When NbN (Fm-3m) is calculated with r2SCAN+D4, the volume is 10.7 Å³ per atom. When NbN (Fm-3m) is measured, the volume is 10.50 Å³/atom (diffraction).

When Nd3Te4 (I-43d) is calculated with r²SCAN, the volume is 31.2 Å³ per atom. Experiment gives it a volume of 29.95 Å³/atom (diffraction).

When LiNb3O8 (P21/c) is calculated with GGA-PBEsol, the energy of formation is -2.68 eV per atom.

We ran PBE+D3 on zinc-blende CdTe (F-43m) (remark: without LO-TO splitting) and found that its top optical phonon is 141 cm⁻¹. Experimentally, it has a highest zone-centre phonon of 141 cm⁻¹ (Raman scattering).

When half-Heusler HfNiSn is calculated with DFT-LDA, the lattice constant a is 5.983 Å. Measurements on HfNiSn (F-43m) find a = 6.08 Å (half-Heusler, synchrotron powder XRD).

When Ag6Mo10O33 (P-1) is calculated with GGA-PBEsol (remark: it relaxed far from the starting structure), the lattice constant a is 7.498 Å, the lattice constant b is 8.673 Å, the lattice constant c is 11.444 Å, the cell angle α is 73.64 degrees, the cell angle β is 75.44 degrees and the cell angle γ is 72.63 degrees.

We ran HSE06+D3 on δ3-MoN and found that its energy of formation is -0.50 eV per atom. Experimentally, MoN (phase not stated) has a formation enthalpy of -17 kcal/mol.

When K3Ta2AsS11 (Cc) (single point on the r2SCAN geometry) is calculated with HISS, the calculated band gap is 3.19 eV. Measurements on it find an optical gap of 2.21 eV (powder, electronic absorption spectroscopy).

We ran vdW-DF2 on α-CeC2 and found that its lattice constant a is 3.947 Å and its lattice constant c is 6.547 Å. In experiments on CeC2 (I4/mmm), a = 3.88, c = 6.49 Å (C11).

When CeN (Fm-3m) is calculated with rVV10, the volume is 16.7 Å³ per atom. Experimentally, CeN (Fm-3m) has a volume of 15.73 Å³/atom (diffraction).

When scheelite SrWO4 (I41/a) is calculated with r2SCAN0, the calculated band gap is 7.32 eV.

When CdO (Fm-3m) is calculated with GGA-PBE, the lattice constant a is 4.767 Å. As measured, it has a = 4.695 Å (298 K).

When thiospinel CuRh2S4 is calculated with RPBE, the volume is 17.6 Å³ per atom. Experimentally, it has a volume of 16.76 Å³/atom (diffraction).

We ran AM05 on wurtz-stannite Cu2MgSiS4 and found that its lattice constant a is 7.540 Å, its lattice constant b is 6.367 Å and its lattice constant c is 6.140 Å. Measurements on Cu2MgSiS4 (Pmn21) find a = 7.563, b = 6.448, c = 6.179 Å (single crystal, single-crystal X-ray diffraction, on the paper's own axes).

We ran r²SCAN on YCd4O(BO3)3 (Cm) and found that its energy of formation is -2.25 eV per atom.

We ran r2SCAN+rVV10 with independent particles and G0W0's gap, where absorption reaches 1 per μm on InI (Cmcm) (based on the r²SCAN-rVV10 crystal structure) (remark: by direct transitions alone, 0.19 eV above the indirect gap) and found that its calculated optical gap is 2.11 eV.

We ran HSE on rock-salt KF and found that its isotropic shear modulus is 17.8 GPa, its isotropic Young's modulus is 45.0 GPa, its isotropic Poisson's ratio is 0.264, its elastic constant C11 is 65.5 GPa, its elastic constant C12 is 14.9 GPa and its elastic constant C13 is 14.9 GPa. When it is measured, the shear modulus is 16 GPa, the Young's modulus is 41 GPa, the Poisson's ratio is 0.275 (isotropic average of measured elastic constants), the C11 is 65.6 GPa (NaCl structure, single crystal, 298 K, adiabatic, ultrasonic) and the C12 is 15 GPa (rocksalt).

When C40 CrSi2 (P6222) is calculated with r2SCAN-L, the volume is 11.7 Å³ per atom. In experiments on CrSi2 (P6222), the volume is 12.02 Å³/atom (diffraction).

We ran HSEsol on NbBr5 (P-1) and found that its energy of formation is -0.97 eV per atom. When NbBr5 (phase not stated) is measured, the formation enthalpy is -556.5 kJ/mol (298 K).

When CsCl-type ZrIr is calculated with optB86b-vdW, the net moment is 0.00 μB per atom.

We ran vdW-DF-cx on rock-salt NiO and found that its elastic constant C33 is 388 GPa, its elastic constant C44 is 54.1 GPa and its elastic constant C66 is 54.1 GPa. Experimentally, it has a C44 of 105 GPa.

When cubic perovskite RbCoF3 is calculated with r2SCAN+U (remark: without LO-TO splitting), the top optical phonon is 391 cm⁻¹. Experimentally, RbCoF3 (Pm-3m) has a highest zone-centre phonon of 372.6 cm⁻¹ (infrared reflectivity fit).

When B2 TiOs is calculated with HSE06+D3, the lattice constant a is 3.033 Å. Experiment gives TiOs (Pm-3m) a = 3.077 Å (B2).

We ran r2SCAN+U+rVV10 with independent particles and G0W0's gap on FeBr2 (P-3m1) (on the r2SCAN+U+rVV10 structure) and found that its electronic permittivity is 4.68.